Calculated properties

When an InCsI2(10-10) slab [P-3m1] (slab thickness = 4.5 Å) is calculated with PBE, the theoretical bandgap energy is 2.30 eV.
When PtPdCl4 [Pc] is calculated with HSE06@PBE, the theoretical bandgap energy is 2.24 eV.
When Ge2BiSbTe5 [Cm] is calculated with HSE06@PBE, the theoretical bandgap energy is 0.48 eV.
We ran optB88-vdW on the (010) surface of Ge2Sb2Te5 (GST-225) [Cm] (slab thickness = 9.0 Å) and found that its theoretical bandgap energy is 0.00 eV. Experiment gives bulk Ge2Sb2Te5 (alloy, P-3m1) an optical gap of 0.5 eV (optical absorption edge).
When a sheet of Sn2AsPCl2 [Pm] (1 layer) is calculated with HSE06+D3(BJ)-ATM, the theoretical bandgap energy is 2.42 eV.
When beta-zinc pyrovanadate [C2/m] is calculated with HSE06, the theoretical bandgap energy is 3.41 eV.
When a CdBaPF(100) slab [P4/nmm] (slab thickness = 8.7 Å) is calculated with PBEsol, the theoretical bandgap energy is 1.12 eV.
When Cu5Ni5CeLa [Amm2] is calculated with PW91, the theoretical bandgap energy is 0.00 eV.
When a (110) film of InP (about 8 Å thick, with N for the outermost P) is calculated with HSE06@PBE, the theoretical bandgap energy is 0.28 eV.
When an ordered Ga0.5Al0.5Sb(010) slab [Pmc2_1] (slab thickness = 15.0 Å) is calculated with HSE06@PBE, the theoretical bandgap energy is 1.16 eV.
We ran r²SCAN on MgGeN2 (magnesium germanium nitride) [P3m1] and found that its theoretical bandgap energy is 0.65 eV. Measurements on MgGeN2 (Pna21) find a band gap of 4.28 eV (film, optical transmittance).
We ran LDA on the (11-20) surface of BeZn2S3 [P3m1] (7.3 Å film) and found that its theoretical bandgap energy is 2.84 eV.
We ran optB88-vdW on the (10-10) surface of IrTe2 [P-3m1] (3.4 Å film) and found that its theoretical bandgap energy is 0.00 eV. When bulk IrTe2 (C2/m) is measured, the band gap is 0 eV (a metal, no gap).
When a freestanding sheet of BN (boron nitride) [P-6m2] (5L) is calculated with LDA, the theoretical bandgap energy is 4.24 eV. Experimentally, BN (P-6m2) has an optical gap of 5.83 eV (film, 1 layer, UV-vis absorption).
We ran PBE on KSbS2 [C2/c] and found that its theoretical bandgap energy is 1.61 eV. As measured, KSbS2 (C2/c) has a band gap of 1.67 eV (polycrystal, 300 K, database entry flagged as not calculated).
When a (110)-oriented film of CdS (cadmium(II) sulfide) (approx. thickness 10 Å, O instead of the outermost S) is calculated with HSE06@PBE, the theoretical bandgap energy is 1.64 eV.
When a freestanding sheet of 2H-tungsten telluride [P6_3/mmc] (3L) is calculated with vdW-DF-cx, the theoretical bandgap energy is 0.93 eV. In the lab, WTe2 (1T', 6-layer polytype) shows a band gap of 0.06 eV (quantum spin Hall monolayer on bilayer graphene/6H-SiC, ARPES).
When Ga2Sc2SiO8 [C2/m] is calculated with RPBE, the theoretical bandgap energy is 3.50 eV.
When the (11-20) surface of PbGe3 [P3m1] (6.3 Å film) is calculated with PBE, the theoretical bandgap energy is 0.00 eV.
When wurtzite zinc telluride [P6_3mc] is calculated with HSE06@PBE, the theoretical bandgap energy is 2.27 eV. In experiments on ZnTe (P63mc), the band gap is 2.3 eV (nanostructure, micro-photoluminescence of single nanowires at room temperature).
When a B2 CoTi(110) slab (slab thickness = 8.4 Å) is calculated with PBE, the theoretical bandgap energy is 0.00 eV. When bulk CoTi (Pm-3m) is measured, the band gap is 0 eV (a metal, no gap).
We ran HSE06@PBE on WMoO6 [Pm] and found that its theoretical bandgap energy is 3.04 eV.
When an ordered Sn0.5Si0.5O2(100) slab [Pmn2_1] (slab thickness = 7.5 Å) is calculated with HSE06+D3(BJ) (remark: doubtful: the cell's symmetry or starting geometry may have kept it from a lower structure), the theoretical bandgap energy is 1.94 eV.
When a freestanding sheet of MoTaSe2S2 [Cm] (2L) is calculated with r2SCAN+rVV10, the theoretical bandgap energy is 0.00 eV.